{"formula": "ZnIn2HfN4", "sg": "Pmn21", "xc": "r2SCAN+rVV10", "K0 [GPa]": 152}
{"formula": "Cd4N2Se", "sg": "I-4", "xc": "HSE06", "volume per atom [Å³/atom]": 25.5}
{"formula": "Mg3Sb2", "sg": "P-3m1", "xc": "r2SCAN", "volume per atom [Å³/atom]": 26.2, "observed": "volume = 26.18 Å³/atom (diffraction)"}
{"formula": "NiPd4O5", "sg": "P42/m", "case": "temperature: 300", "xc": "Boltzmann equation in r2SCAN+U", "remark": "without scattering by spins", "average κ_lat (r2SCAN+U, 300 K) [W/m-K]": 46.2, "smallest principal value of the lattice thermal conductivity tensor at 300 K from the Boltzmann transport equation with r²SCAN+U [W/m-K]": 43.05, "ratio of maximum to minimum directional lattice thermal conductivity at 300 K from the Boltzmann transport equation with r2SCAN+U": 1.22}
{"formula": "In3AlO6", "sg": "R-3", "xc": "HSE06", "heat of formation [eV/atom]": -1.99}
{"formula": "Mg2TeBr2", "sg": "R3m", "xc": "HSE06+D3", "calculated smallest direct gap [eV]": 2.80, "theoretical density [g cm⁻³]": 4.37, "decomposition energy (negative if stable) [meV/atom]": 47}
{"formula": "Ta2Pb2CS2", "sg": "R-3m", "xc": "vdW-DF3-opt2", "heat of formation [eV/atom]": -0.67}
{"formula": "LiHfPdIn", "sg": "F-43m", "case": "temperature: 300", "xc": "Boltzmann equation in r2SCAN", "BTE-calculated mean phonon thermal conductivity κph at 300 K using the r²SCAN functional [W/m-K]": 11.61, "lowest directional κL at 300 K (r2SCAN, phonon BTE) [W/m-K]": 11.61, "r2SCAN Boltzmann-transport lattice thermal conductivity anisotropy (highest/lowest direction) at 300 K": 1.00, "mean relative spectral width of the phonon modes at 300 K from Boltzmann transport theory at the r²SCAN level [%]": 0.51, "relative coherence contribution to the lattice thermal conductivity at 300 K (BTE, r2SCAN) [%]": 1.84}
{"formula": "PbGeF6", "sg": "R-3", "xc": "r2SCAN", "r2SCAN high-frequency relative permittivity": 2.74}
{"formula": "CaTa2O6", "sg": "P-31m", "xc": "r2SCAN", "theoretical density [g cm⁻³]": 6.92, "decomposition energy (negative if stable) [meV/atom]": 45, "cohesive energy per atom [eV/atom]": 7.11}
{"formula": "LiGaTi2O6", "sg": "Cm", "xc": "r2SCAN", "low-frequency dielectric constant": 38.4}
{"formula": "TiFeRhAl", "sg": "F-43m", "xc": "r2SCAN", "modulus of rigidity (G) [GPa]": 135, "modulus of elasticity [GPa]": 334}
{"formula": "La5Bi2Th3SbO8Te", "sg": "P4mm", "xc": "HSE06", "heat of formation [eV/atom]": -2.94}
{"formula": "Sm2Zr3O9", "sg": "P-1", "case": "no spin", "xc": "r2SCAN", "remark": "4f levels left out", "calculated bandgap energy [eV]": 4.41}
{"formula": "Na2Pt3Pb5", "sg": "Cmc21", "xc": "linear response in r2SCAN", "electron-phonon coupling constant": 0.74}
{"formula": "Sc4GaO(100) slab", "sg": "Cmcm", "xc": "r2SCAN", "remark": "perhaps lowered by a distortion", "γ_surf [J/m2]": 1.23}